DFT results

In2AlN3 (P3m1), Ge substituting for N (next to 4 In), 8.33% Ge; mBJ; computed occupied-unoccupied gap: 0.000 eV
Al₅PAs₃Sb(010) (#8), 4.1-Å-thick slab; DFT-PBEsol; electron affinity (EA): 3.82 eV
PbCd₄S₅ (#12); hybrid DFT (HSE06); computed widest gap in the density of states around E_F: 1.330 eV; computed occupied-unoccupied gap: 1.330 eV
AgAlSb₄O₁₂ (#10), neutral antimony monovacancy (site 2 of 2), 36-atom supercell; DFT-PBE; average outward movement of the atoms coordinating the defect site: 0.152 Å; maximum displacement of a host atom from its unrelaxed position: 0.391 Å
Pt₅Rh₃ (#139), neutral platinum monovacancy (next to 8 Pt and 4 Rh), 32-atom supercell, Pt-rich conditions; MACE-MPA-0 (machine-learned potential); formation energy: 1.04 eV
WSSe (R3m), sheet, 1 layer; DFT-PBE (remark: doubtful); electron affinity (EA): 3.94 eV
AlGaN₂ (#156); HSE06@PBE; computed band gap E_g: 3.87 eV
anti-NiAs-type rhodium monoboride(101̄0), 8.7-Å-thick slab; DFT (r2SCAN); workfunction: 4.33 eV
Nb3B2 (P4/mbm), W substituting for Nb (6-fold site), 1 in 18; r2SCAN+rVV10; density of states N(E) averaged over approximately E_F ± 0.4 eV: 0.281 states/eV per atom
PdNiSi₂(010) (#26), 5.8-Å-thick slab; DFT-PBEsol; workfunction: 4.35 eV
AlBN2 (P3m1), (11-20) surface, 10.0 Å film; DFT-PBE; IP: 5.02 eV
MgZnO₂ (#160); SevenNet-0 (machine-learned potential); average volume per atom: 12.4 Å3/atom
cubic Laves phase MgZn₂, neutral zinc monovacancy, 24-atom supercell; DFT-PBEsol; density of states N(E) averaged over approximately E_F ± 0.4 eV: 0.278 states/eV per atom
Ag₂CdO₄ (#141), neutral silver monovacancy, 28-atom supercell; SCAN (remark: doubtful); net μ_spin per cell: 3 Bohr magnetons
alpha-platinum dioxide (#164); WC; computed band gap E_g: 1.32 eV [experimental value: PtO2 (P-3m1): band gap = 1.8 eV (nanostructure, quoted from Jin et al.)]
SnSiO₄ (#31); DFT (r2SCAN) (remark: doubtful: it includes the strain energy of another functional's geometry); ΔH_f: -2.25 eV atom⁻¹